Computed values

compound  space group  system  method  remark  result  experiment
vanadium germanide VGe₂  P6₂22  -  r²SCAN  -  orientation-averaged linear CTE (1000 K) 12.8 ppm/°C; orientation-averaged linear CTE (1300 K) 12.7 ppm/°C  -
ZnRh2Se4  Fd-3m  -  r²SCAN  -  high-frequency dielectric constant 14.4; ionic permittivity 1.04; refractive index n 3.79; birefringence Δn 0.000; sub-gap reflectivity R 0.339; electronic contribution to the polarizability 27.9 Å³ per formula unit  -
ordered BaTe₀.₇₅Se₀.₂₅  Pmmm  at T = 300 K  r2SCAN+rVV10  -  phonon frequency below which 50% of the heat is carried for a grain size of 100 nm 52 cm⁻¹; phonon frequency below which 90% of the heat is carried for a grain size of 100 nm 88 cm⁻¹  -
lutetium copper sulfide LuCuS₂  P3m1  negative charge carriers (e⁻)  r2SCAN + SOC  -  maximum power factor per unit relaxation time (PF/τ) for Seebeck magnitudes ≥ 100 μV/K at 300 K 27 ×10¹⁰ W/(m K² s)  -
lanthanum copper tungsten oxide LaCuW₂O₈  P1̄  at T = 300 K  r²SCAN  -  lattice thermal conductivity along the a axis within a single 100 nm grain 1.5 W m-1 K-1; intragranular κ_lat along the b axis (grain size 100 nm) 1.4 W m-1 K-1; c-axis lattice thermal conductivity of a single 100 nm grain 1.2 W m-1 K-1  -
Ti5Sn3  P63/mcm  -  r²SCAN  -  one-dimensional rms displacement of Ti atoms at 298 K 0.084 Å; one-dimensional rms displacement of Sn atoms at 298 K 0.074 Å  -
Cs2PdSb2  Cmcm  -  r2SCAN + SOC  The undoped crystal's own electrons and holes change the coefficient by 10 μV/K or more up to 10¹⁹ per cm³ at 900 K, and the second set's often at heavier doping and lower temperature too. Those values, of which some even have their sign reversed, hang on the gap, and on giving electrons and holes the same relaxation time. HSE06 gives these bands a gap of 1.23 eV  intrinsic Seebeck coefficient along the a axis at 600 K -692 μV/K; intrinsic Seebeck coefficient along the a axis at 900 K -541 μV/K; Seebeck tensor component Sbb at 600 K without doping -339 μV/K; Seebeck tensor component Sbb at 900 K without doping -206 μV/K; thermopower S (undoped, c direction, 600 K) -93 μV/K; thermopower S (undoped, c direction, 900 K) -123 μV/K  -
titanium telluride TiTe₂  R3̄m  -  r²SCAN  -  a-axis resistivity at 300 K 62 μΩ cm; resistivity ρc at T = 300 K 900 μΩ cm  TiTe2 (P-3m1): resistivity = 439 μΩ cm (single crystal, 295 K)
yttrium scandium nitride YSc₂N₃  Immm  at T = 600 K  r²SCAN  -  lattice thermal conductivity along the a axis within a single 100 nm grain 4.9 W m-1 K-1; intragranular κ_lat along the b axis (grain size 100 nm) 3.9 W m-1 K-1; c-axis lattice thermal conductivity of a single 100 nm grain 3.6 W m-1 K-1  -
Ni-Cu compound NiCu  P6₃/mmc  -  r²SCAN  without LO-TO splitting  highest optical phonon frequency at Γ 289 cm⁻¹  -
thallium manganese chloride Tl₂Mn₃Cl₈  C2/m  -  r2SCAN+U+rVV10  -  max. phonon frequency 285 cm⁻¹; zone-center wavenumber νLO of the highest longitudinal mode 283 cm⁻¹; DOS-weighted average phonon frequency ωav 136 cm⁻¹; Debye characteristic temperature from the first moment of the phonon spectrum 262 K; largest gap in the phonon spectrum 0 cm⁻¹; zero-point energy (ZPE) 25.4 meV per atom  -
Au₂GeS₄Sr  I222  -  r2SCAN and r2SCAN+rVV10  -  n (E ∥ a) 2.670; refractive index nb (E ∥ b) 2.367; refractive index for polarisation parallel to the c-axis 2.492  -
NaLa2OsO6  P21/c  -  r²SCAN  -  cohesive energy per atom with spin-orbit coupling (SOC) 6.02 eV per atom  -
nickel palladium fluoride Ni₂PdF₆  P3̄1m  at T = 600 K  r2SCAN+U  -  κ_lat 4.5 W m-1 K-1; isotopically pure lattice thermal conductivity 4.5 W m-1 K-1; lattice thermal conductivity κL for 100 nm grains 3.5 W m-1 K-1; lattice thermal diffusivity 1.4 mm²/s; volumetric heat capacity at constant volume 3.32 MJ/(m³ K); heat-capacity-weighted anharmonic linewidth (% of frequency) 3.4  -
rubidium copper manganese telluride RbCuMnTe₂  I4̄m2  -  r2SCAN+rVV10  without LO-TO splitting  highest optical phonon frequency at Γ 211 cm⁻¹  -
Ba5Gd8Zn4O21  I4/m  -  r²SCAN  -  isochoric specific heat capacity (298 K) 0.319 kJ/(kg K)  -
ZnScGaO4  Imma  -  r²SCAN  without LO-TO splitting  highest optical phonon frequency at Γ 671 cm⁻¹  -
yttrium scandium oxide Y₃ScO₆  Cmc2₁  negative charge carriers (e⁻)  r2SCAN + SOC  -  thermoelectric power at 600 K and a carrier density of 1e+18 cm⁻³ -742 μV/K; thermoelectric power at 600 K and a carrier density of 1e+19 cm⁻³ -544 μV/K; thermoelectric power at 600 K and a carrier density of 1e+20 cm⁻³ -346 μV/K; thermoelectric power at 600 K and a carrier density of 1e+21 cm⁻³ -148 μV/K  -
manganese tin iodide MnSn₂I₆  P3̄1m  -  r2SCAN+U+rVV10  -  isochoric specific heat capacity (298 K) 0.210 kJ/(kg K)  -
Ba3Hf2MoO9  C2/m  -  r2SCAN+U  -  one-dimensional rms displacement of Ba atoms at 0 K 0.036 Å; one-dimensional rms displacement of Hf atoms at 0 K 0.026 Å; one-dimensional rms displacement of Mo atoms at 0 K 0.029 Å; one-dimensional rms displacement of O atoms at 0 K 0.059 Å  -
AlB2-type B₂Nb  P6/mmm  -  r²SCAN  -  Tc (μ* = 0.10) 16 K; Tc (μ* = 0.16) 9.4 K  -
barium samarium nickel oxide BaSm₂NiO₅  Immm  -  r2SCAN+U and HSE06  -  high-frequency dielectric constant 4.20; ionic permittivity 22.0; refractive index n 2.05; birefringence Δn 0.041; sub-gap reflectivity R 0.118; electronic contribution to the polarizability 16.0 Å³ per formula unit  -
cubic CaSiO3 perovskite  Pm-3m  -  r²SCAN  has imaginary modes  most negative phonon frequency -99 cm⁻¹; max. phonon frequency 930 cm⁻¹; zone-center wavenumber νLO of the highest longitudinal mode 900 cm⁻¹  -
Br₆Eu₄O  P6₃mc  -  r2SCAN+rVV10  -  rms displacement of Eu along c at 298 K 0.120 Å; rms thermal displacement of Eu atoms normal to the c axis at 298 K 0.120 Å; rms displacement of O along c at 298 K 0.112 Å; rms thermal displacement of O atoms normal to the c axis at 298 K 0.104 Å; rms displacement of Br along c at 298 K 0.133 Å; rms thermal displacement of Br atoms normal to the c axis at 298 K 0.127 Å  -